PtSTe [R3m, #160] by r²SCAN+D3(BJ) → average Fermi velocity 3.969 10⁵ m/s
B2 MoW [Pm-3m, #221] by DFT-PBEsol (remark: doubtful) → average Fermi velocity 5.948 10⁵ m/s
AuAlO2 [P4/mmm] by vdW-DF-cx → average Fermi velocity 2.163 10⁵ m/s
S [C2/m] by DFT-PBE → average Fermi velocity 4.571 10⁵ m/s
hcp rhodium, +1% [0001] uniaxial strain, lateral dimensions fixed by DFT-PBE (remark: doubtful) → average Fermi velocity 3.660 10⁵ m/s
hcp silver by DFT-r2SCAN (remark: doubtful) → average Fermi velocity 13.34 10⁵ m/s
LiNiO2 (lithium nickel oxide) [C2/m, #12], +4.5% (100) biaxial strain, out-of-plane dimension fixed by DFT-PBEsol → average Fermi velocity 1.539 10⁵ m/s, spin polarisation of the electronic states near the Fermi level 99.07 %, maximum local spin moment 0.728 Bohr magnetons, strain energy per atom 30.24 meV/atom, half-trace of the in-plane stress tensor (compression negative) 11.69 GPa
Ag2AlCu [P3m1, #156], uniaxial strain ε = +0.8% along [11-20] by DFT-PBEsol (remark: doubtful) → average Fermi velocity 9.222 10⁵ m/s
PtFe3 [P4/mmm] by WC (remark: doubtful) → average Fermi velocity 2.440 10⁵ m/s
BiI (bismuth monoiodide) [Pm-3m, #221] by DFT (LDA) → average Fermi velocity 7.739 10⁵ m/s
HfN2Ta [P4/mmm, #123] by SCAN → average Fermi velocity 10.55 10⁵ m/s
WMoN2 [P3m1], +1.5% biaxial strain in the (10-10) plane by DFT-PBE (remark: doubtful: the k-mesh, or the interpolation on it, may be too coarse) → average Fermi velocity 3.477 10⁵ m/s
Cu3Au-type Ag3Au by DFT-PBE (remark: doubtful) → average Fermi velocity 10.85 10⁵ m/s
VCoNiSi [I-4m2], at 16 GPa by DFT-PBE → average Fermi velocity 1.976 10⁵ m/s
HgS2Sn [P4mm, #99] by rev-vdW-DF2 → average Fermi velocity 8.159 10⁵ m/s
dhcp palladium, under biaxial strain of +3% in the (0001) plane by WC (remark: doubtful) → average Fermi velocity 2.078 10⁵ m/s
ZrN (zirconium nitride) [P63/mmc, #194], P-3m1 starting geometry by LAK (remark: doubtful) → average Fermi velocity 4.506 10⁵ m/s
TiWN2 [P-6m2] by DFT-PBEsol → average Fermi velocity 2.473 10⁵ m/s
L12 Pt3Zn [Pm-3m, #221] by DFT-PBEsol (remark: doubtful) → average Fermi velocity 4.078 10⁵ m/s
PtAu [P-6m2], +2.25% biaxial strain in the (0001) plane, other dimensions held by DFT-PBEsol → average Fermi velocity 6.525 10⁵ m/s, strain energy per atom 24.73 meV/atom, half-trace of the in-plane stress tensor (compression negative) 10.32 GPa
AgPb3 [Pm-3m, #221] by DFT-PBEsol (remark: doubtful) → average Fermi velocity 5.473 10⁵ m/s
AlGa3 [I4/mmm, #139], under 16 GPa by DFT-PBE (remark: doubtful) → average Fermi velocity 15.22 10⁵ m/s
MnTe (manganese telluride) [P63/mmc, #194], under biaxial strain of -1.5% in the (0001) plane by DFT-PBEsol → average Fermi velocity 3.078 10⁵ m/s, maximum local spin moment 3.510 Bohr magnetons, strain energy per atom 2.719 meV/atom, half-trace of the in-plane stress tensor (compression negative) -1.091 GPa [measured: MnTe (P63/mmc): ordered moment 4.62 μB (for Mn, at 2 K, by neutron diffraction, on a single crystal)]
N2NbTa [P-6m2, #187], under 12 GPa by MS2 → average Fermi velocity 4.822 10⁵ m/s